Computed values

- HgMnSSe (P3m1): GGA-PBE (remark: not the ground state; doubtful) N(E) within ~0.2 eV of EF 0.050 states/eV per atom, DOS spin polarization near EF 48.31 %
- ordered Mg0.5Cd0.5S (P3m1), under 8 GPa pressure: DFT-LDA lowest zone-centre optic mode frequency (negative when imaginary) 36.48 1/cm
- TiSiC2 (R3m), -1% biaxial strain in the (0001) plane: GGA-PBEsol ε(0) 20
- ordered Cs0.5Li0.5Ge (Imm2): GGA-PBEsol crystallographic density Dx 2.862 g/cm³, average nearest-neighbor distance 2.700 Å, a-axis lattice constant 4.848 Å, cell length b 9.541 Å, lattice parameter c 7.152 Å, average distance from the Cs site to its 8 nearest neighbors 3.876 Å
- MoS2, 2D sheet: GGA-PBE lowest zone-centre optic mode frequency (negative when imaginary) 277.9 1/cm
- ordered Cd0.75Zn0.25Se (Pm): GGA-PBEsol enthalpy of formation -0.6 eV atom⁻¹
- NiFe (C2/m), +1.5% biaxial strain in the (100) plane, other dimensions held: GGA-PBEsol net magnetic moment μ 1.7 μ_B/atom [measured: unstrained Fe0.5Ni0.5 (alloy, Fm-3m): saturation moment per atom 1.65 μB (magnetisation)]
- HfZrSnSe6 (P3m1): optB88-vdW (remark: doubtful: the gap is so narrow that the bands may be inverted) hole eff. mass (directional harmonic avg.) 0.447 m₀